When a dilute Bi solute in monoclinic Nb6C5 is calculated with PBEsol, the enthalpy of solution of Bi substituting for Nb is 5.53 eV, the solution energy of Bi on the Nb site at saturation is 5.53 eV and the Bi_Nb defect relaxation volume ΔV_rel is 8.9 Å³.

When Cu2InBS4 [I-4] is calculated with r2SCANh, the total magnetic moment per atom is 0.00 μB/atom.

We ran r2SCAN+rVV10 on the (2 1 1) surface of CaIn [Pm-3m] and found that its surface energy per unit area is 0.87 J/m2.

When a dilute As solute in Y16Rh15As [Fm-3m] is calculated with r²SCAN, the enthalpy of solution of the dopant is -1.72 eV, the dopant solution energy at the solubility limit is 1.58 eV, the ΔV per solute atom is 5.3 Å³ and the solute-vacancy binding energy is 0.28 eV.

When a Vac_Se⁰ center in HfSe5 [Cmcm] is calculated with r2SCAN+rVV10, the change in net spin moment caused by a single vacancy is 0.00 Bohr magnetons.

When the (102) surface of AgZn2AlSe4 [I-42m] is calculated with r²SCAN, the ionisation energy is 5.89 eV.

We ran LDA on Y2CuSi [Amm2] and found that its calculated E_gap is 0.00 eV.

When the (11-20) surface of Li2Mg2Cu [R-3m] is calculated with r²SCAN, the surface energy per unit area is 0.85 J/m2.

When AgV(SO4)2 [C2/m] is calculated with r2SCAN+U (remark: the magnetic order is undecided), the total magnetic moment per atom is 0.17 μB/atom.

We ran r2SCAN+U on Cr5N6 [P6_3/mcm] and found that its heat of formation is -0.24 eV per atom.

We ran HSE06 on Li2CdGeSe4 [Pmn21] and found that its calculated E_gap is 2.53 eV. Experiment gives Li2CdGeSe4 (Pna21) a band gap of 2.5 eV (powder, diffuse reflectance).

We ran r²SCAN on the (1 1 1) surface of CrCoPt2 [P4/mmm] and found that its r²SCAN adsorption energy of O is -0.37 eV, its r²SCAN adsorption energy of C is 2.48 eV and its r²SCAN adsorption energy difference ΔE_C* − ΔE_O* is 2.85 eV.

We ran HSE06 on Rb3OCl [Pnma] and found that its calculated smallest direct gap is 1.88 eV.

We ran the study of adsorption in HSE06+D4 (starting from r2SCAN's structures) on the (1 1 0) surface of thortveitite-type In2Ge2O7 [C2/m] and found that its adsorption energy E_ads of OH calculated using HSE06 with the D4 dispersion correction is 1.95 eV.

We ran PBEsol on TiBe [Pm-3m] and found that its volumetric mass density is 3.85 g/cm3, its formation energy ΔEcp relative to the most competing phases is -1 meV atom⁻¹ and its density of states at the Fermi energy is 0.22 per eV per atom.

When Ba3W2O9 [R-3c] is calculated with r²SCAN, the depth of the hole polaron level is 2.22 eV, the EST (hole) is 0.82 eV and the O-site self-trapped hole (STH) level above the valence band edge is 2.22 eV.